Calculations on CuPt-ordered Al0.5Ga0.5As with PBEsol yield a volumetric mass density of 4.449 g/cm³, an average distance from each atom to its closest neighbor of 2.461 angstrom, a unit cell dimension a of 4.023 angstrom, a c-axis length of 19.70 angstrom and a min. NN distance for Ga of 2.466 angstrom. Calculations on rhombohedral AlGa2InO6 [#146] with SevenNet-0 (machine-learned potential) yield an elastic stiffness c44 of 65.39 GPa, a νH of 0.319, an aggregate compressional wave velocity VP of 6.892 km s⁻¹, an aggregate shear-wave velocity VS of 3.552 km s⁻¹ and a Debye temperature derived from elastic moduli of 542.4 K. Calculations on tetragonal ordered ZnS0.5Te0.5 [#115] (-0.75% biaxial strain parallel to (110)) with PET-OMAD-S (machine-learned potential) (remark: without LO-TO splitting) yield a highest-frequency Γ mode without LO–TO splitting of 268 cm^-1. Calculations on Al4NSb3 [P-4m2] with MACE-MPA-0 (machine-learned potential) (remark: doubtful: it relaxed to a cell whose proportions differ from the given one's by over 8%) yield an average volume per atom of 23.2 Å^3/atom. With PET-OMat-S (machine-learned potential), we obtain for cubic aluminum monophosphide [#205] (remark: without LO-TO splitting) a highest-frequency Γ mode without LO–TO splitting of 428 cm^-1. Calculations on a sheet of Bi4Sb2Te9 with MACE-MPA-0 (machine-learned potential) yield an E_form of -0.23 eV atom⁻¹. With PET-OMat-S (machine-learned potential), we obtain for trigonal Ge2Si3Sn [#156] (+3.6% biaxial strain parallel to (0001)) (remark: without LO-TO splitting) a highest-frequency Γ mode without LO–TO splitting of 390 cm^-1. Calculations on β-gallium sesquioxide (under uniaxial strain of +4.5% in the [100] direction) with GFN1-xTB (tight binding) yield an average volume per atom of 11.4 Å^3/atom. Measurements on unstrained Ga2O3 (C2/m) find a volume of 10.44 Å³/atom (273 K, diffraction). With BLYP, we obtain for monoclinic Ag4BrCl4Cs2I [#6] (under uniaxial strain of -2.4% in the [001] direction) a theoretical energy band gap of 2.16 eV. Calculations on L21 AlFe2Mn (under uniaxial strain of +2.4% in the [110] direction) with PBEsol (remark: not the ground state) yield an average volume per atom of 11.1 Å^3/atom. With PBE, we obtain for hexagonal AlCo6Mo [#187] (+1.6% biaxial strain in (11-20), no Poisson relaxation) an average distance from each atom to its closest neighbor of 2.514 angstrom, a minimum first-shell coordination distance d_min of Mo of 2.540 angstrom and a maximum distance from Mo to its first-shell neighbors of 2.582 angstrom. With PBE, we obtain for InGaAs2 [P3m1] (on the lattice of InGaSb2) (remark: doubtful) a modulus of rigidity (Hill average) of 20.24 GPa, an E_VRH of 41.40 GPa, an elastic stiffness c11 of 42.18 GPa, an elastic stiffness c12 of 3.43 GPa, an elastic stiffness c13 of -2.28 GPa and an elastic stiffness c33 of 48.00 GPa.